Calculated properties

According to r2SCAN+rVV10 on rescaled PBEsol geometries, a (100)-oriented surface of Pb [Fm-3m] (unreconstructed) (remark: not checked against measurements) has a work function of 3.90 eV. Experimentally, it has a work function of 4.01 eV ((100) face). At the RPBE on rescaled PBEsol geometries level, a (530)-oriented surface of WSi2 (C11b structure, unreconstructed, vicinal to (110)) (remark: not checked against measurements) shows a work function of 4.44 eV. According to r2SCAN on r2SCAN+rVV10 geometries, bare Re(0001) has a work function of 5.02 eV. At the PBEsol level, Cu(110) under 3% of biaxial compression shows a work function of 4.40 eV. According to r2SCAN+rVV10//rev-vdW-DF2, a (111)-oriented surface of NiSi2 [Fm-3m] (outer planes as cut: Si/Ni/Si/Si at depths of 0.0/0.8/1.6/3.1 Å) (remark: not checked against measurements) has a work function of 4.73 eV. Experimentally, NiSi2 (Fm-3m) has a work function of 5.03 eV. According to LDA on rescaled PBEsol geometries, the (112) surface of Al3Sc (L12 structure, unreconstructed, vicinal to (111), lowest-energy edge termination in PBEsol at midway chemical potentials, whose least coordinated atom is Sc with 7 neighbours, with 0.33 more Sc atoms per period than the crystal and its terraces would have) (remark: not checked against measurements) has a work function of 4.03 eV. At the RPBE level, a pseudomorphic double layer of niobium on the (110) surface of molybdenum (remark: the added element's arrangement is assumed) shows a work function of 4.51 eV. At the RPBE//rev-vdW-DF2 level, a (211)-oriented surface of Al3Ti [I4/mmm] (outer planes as cut: Al/Al/Ti/Al at depths of 0.0/0.4/0.8/1.3 Å, axes: 3.8 × 3.8 × 8.6 Å) (remark: not checked against measurements; the surface reconstructs far from this termination) shows a work function of 4.25 eV. According to RPBE//rev-vdW-DF2, a (201)-oriented surface of IrSi [Pnma] (outer planes as cut: IrSi/IrSi/Ir/Si at depths of 0.0/1.0/1.2/1.6 Å, axes: 5.6 × 3.3 × 6.3 Å) (remark: not checked against measurements) has a work function of 4.79 eV. Experimentally, IrSi (Pnma) has a work function of 5.08 eV (photoemission in UHV). At the r2SCAN+rVV10//rev-vdW-DF2 level, a (100)-oriented surface of HfSi [Pnma] (outer planes as cut: Hf/Si/Si/Hf at depths of 0.0/0.9/1.5/2.4 Å, axes: 6.9 × 3.8 × 5.2 Å) (remark: not checked against measurements) shows a work function of 2.92 eV. According to RPBE, Ta(110) surface alloy with 25 at.% Cr in the outermost layer (remark: the added element's arrangement is assumed) has a work function of 4.42 eV. At the optB88-vdW//rev-vdW-DF2 level, a (201)-oriented surface of CoSi [P213] (outer planes as cut: Si/Co/Co/Co at depths of 0.0/0.2/0.3/0.8 Å) (remark: not checked against measurements) shows a work function of 4.91 eV. When CoSi (P213) is measured, the work function is 4.87 eV (polycrystal).